First-principles data

PtIn2 [Fm-3m], +2.25% uniaxial strain along [110] by MACE-MPA-0 (machine-learned potential) => cell volume per atom 23 A^3/atom; vs measured: unstrained PtIn2 (Fm-3m): volume 21.37 Å³/atom (diffraction)
orthorhombic AsO4P [Cmcm] by DFT (r2SCAN) => cell volume per atom 13 A^3/atom; vs measured: AsO4P (Pnma): volume 12.71 Å³/atom (diffraction)
orthorhombic LaMoN3 [Cmcm] by AM05 => cell volume per atom 15 A^3/atom
tetragonal O2Zr [P42/nmc] by MS-PBEl => cell volume per atom 12 A^3/atom; vs measured: volume 11.13 Å³/atom (diffraction)
GaBAsSb [Pmm2] by SCAN => cell volume per atom 20 A^3/atom
hexagonal HfN3NbZr [P63mc] by DFT (LDA) => cell volume per atom 11 A^3/atom
trigonal Br6Cu2Th [P-31m] by BEEF-vdW => cell volume per atom 31 A^3/atom
hexagonal Nb3Ta4 [P6/mmm], ε_biax = -3.6% in the (0001) plane by MACE-MPA-0 (machine-learned potential) => cell volume per atom 18 A^3/atom
orthorhombic FI [Cmcm] by HSE06+D3 => cell volume per atom 32 A^3/atom
cubic AgF6Fr2Ga [Fm-3m] by DFT (r2SCAN) => cell volume per atom 18 A^3/atom
rhombohedral Al3NiTa2 [R-3m] by hybrid DFT (HSE06) => cell volume per atom 15 A^3/atom
orthorhombic NTi6 [Cmmm] by hybrid DFT (HSE06) => cell volume per atom 15 A^3/atom